DFT results

PBEsol gives the rubidium lead oxide Rb2PbO3 (space group Cmcm, orthorhombic) a volume of 20.2 Å3/atom. In experiments on Rb2PbO3 (Cmc21), the volume is 20.34 Å³/atom (diffraction).

PBE+D3(BJ) predicts that Mo4Te3S5 (space group Cm, monoclinic) (-1.5% biaxial strain parallel to (100), zero out-of-plane strain) has an electron effective mass m* of 0.54 m0.

PBE+D3(BJ) gives MoReSn2S8 (space group P3m1) a lattice constant a of 3.392 Å, a unit cell dimension c of 23.58 Å, a crystallographic density D_x of 5.484 g/cm3, a mean nearest-neighbour distance of 2.497 Å, a minimum first-shell coordination distance d_min of Mo of 2.459 Å and a maximum first-shell Mo–neighbour separation r_max of 2.462 Å.

MACE-MPA-0 (machine-learned potential) gives Ga2NAs (space group P3m1, trigonal) (fixed Ga2NP cell) an elastic stiffness coefficient c44 of 30.25 GPa.

PBE gives CSi2 (space group Cm, monoclinic) a mean distance between the carbon site and the 4 closest atoms of 1.820 Å.

PBE predicts that zinc-blende BP has a ⟨ε_∞⟩ of 9.126, a long-wavelength refractive index n_∞ averaged over polarisation directions of 3.021 and a Δn (n_e − n_o) of 0.000. Experimentally, BP (F-43m) has an electronic permittivity of 8.2 (zinc-blende) and a refractive index of 2.98 (single crystal, Brewster angle at 778 nm).

HSE06 gives an isolated sheet of AgPb4O4Cl (+1% in-plane biaxial strain) an EA of 2.53 eV.

PBE predicts that Ga5P3As2 (space group R3m, rhombohedral) ((0001) in-plane biaxial strain of -0.75%) has a volume of 21.7 Å3/atom.

PBE predicts that the hafnium zirconium oxide HfZr3O8 (space group C222, orthorhombic) has a frequency of the lowest Γ-point optical mode (negative values denote imaginary frequencies) of 117.5 1/cm.

PBE predicts that the potassium copper vanadium nitride KCuVN2 (space group P-4m2, tetragonal) (remark: doubtful: it includes the strain energy of another functional's geometry) has a formation energy per atom of -0.39 eV per atom.

rigid-ion Morse (force field) predicts that ilmenite NiTiO3 (space group R-3, rhombohedral) ((0001) in-plane biaxial strain of +2.4%) has an E_strain of 14.87 meV per atom and an average in-plane stress (σ_xx + σ_yy)/2 (tensile > 0) of 9.259 GPa.

PBEsol gives In2Cu (space group P4/mmm) (at 20 GPa) a density of electronic states g(E) within roughly 0.2 eV on either side of the Fermi level of 0.283 states/eV per atom and a relative enthalpy ΔH vs. the Fm-3m polymorph of 118.0 meV per atom.

PBE gives beta-NiMn a net spin moment of 2.20 μB per atom.

PET-MAD-S 1.6 (machine-learned potential) gives orthorhombic Ni4B3 ((001) in-plane biaxial strain of -3%) an E_strain of 17.23 meV per atom and an average in-plane stress (σ_xx + σ_yy)/2 (tensile > 0) of -11.69 GPa.

PBE gives B2 YMg (space group Pm-3m, cubic) a density of electronic states g(E) within roughly 0.2 eV on either side of the Fermi level of 1.283 states/eV per atom, an average band velocity magnitude at E_F of 3.072 10⁵ m/s, a Hill shear modulus of 20.16 GPa, a Hill-averaged Young's modulus of 52.03 GPa, an elastic stiffness coefficient c11 of 51.67 GPa and an elastic stiffness coefficient c12 of 36.27 GPa. Measurements on it find a shear modulus of 26.8 GPa (Voigt average from measured stiffnesses), a C11 of 53.3 GPa and a C12 of 36.4 GPa.

LAK predicts that Pb2CGe (space group P63mc, hexagonal) (remark: doubtful: it includes the strain energy of another functional's geometry) has a formation energy per atom of 1.03 eV per atom.